Computed values

- Ba₂AlTaO₆ (barium aluminum tantalate) [P4/mmm]: DFT-PBE GH 103.8 GPa, isotropic Young's modulus in the Voigt–Reuss–Hill (VRH) scheme 254.2 GPa, elastic stiffness constant C11 305.3 GPa, elastic stiffness constant C12 100.4 GPa, elastic stiffness constant C13 99.55 GPa
- ordered Rh₂P₀.₅As₀.₅ [R3̄m]: DFT-PBEsol volume per atom 14 Å³ per atom
- Mg₂CoZn₂O₅ [R3̄m]: PBE+U volume per atom 10 Å³ per atom
- ilmenite-type nickel titanium trioxide, -2.4% uniaxial strain along [1-100]: DFT-PBE (remark: doubtful) directionally averaged hole effective mass (harmonic mean) 1.726 m₀
- NbMnCo3Cu3 [P-4m2]: DFT-PBEsol ΔEf 0.0 eV per atom
- La₂TiGaO₆ [P4/mmm], at 10 GPa: DFT-PBEsol lattice constant a 3.829 Å, unit-cell parameter c 7.669 Å, crystallographic density Dx 7.258 g/cm3, average distance from each atom to its closest neighbor 2.064 Å, minimum first-shell coordination distance d_min of Ti 1.914 Å, first-shell Ti bond distance (max.) 1.937 Å
- In3GaTe3Se [Immm], +2.4% uniaxial strain along [100]: DFT (r2SCAN) first-shell Te bond distance (max.) 3.124 Å, mean transverse normal strain -0.540 %
- Sc₂Ti₂O₇ [C2/m]: DFT-PBEsol (remark: doubtful) CBM effective mass 2.81 m₀
- BaGa₂H₂ [P3̄m1]: PET-OMat-S (machine-learned potential) volume per atom 18 Å³ per atom [lab value: volume = 17.40 Å³/atom (diffraction)]
- SnGe [P2/c]: GFN1-xTB (tight binding) volume per atom 20 Å³ per atom
- CrFePbO₅ [C2/m]: PBE+U net spin moment 0.5 μB per atom
- RbBiF₆ (rubidium hexafluorobismuthate) [R3̄]: DFT-PBEsol volume per atom 17 Å³ per atom [lab value: volume = 16.93 Å³/atom (diffraction)]
- HfSi2N4 [Pm], at 10 GPa: GFN1-xTB (tight binding) (remark: doubtful) CBM effective mass 3.12 m₀
- MgZnTe2 [P3m1]: DFT (LDA) volume per atom 30 Å³ per atom
- Ti2SO [Imm2], -1% uniaxial strain along [100]: DFT-PBEsol first-shell O bond distance (max.) 2.183 Å, mean transverse normal strain 0.291 %
- WMo₂N₃ [P6̄m2]: PW91 (remark: doubtful: it includes the strain energy of another functional's geometry) ΔEf -0.4 eV per atom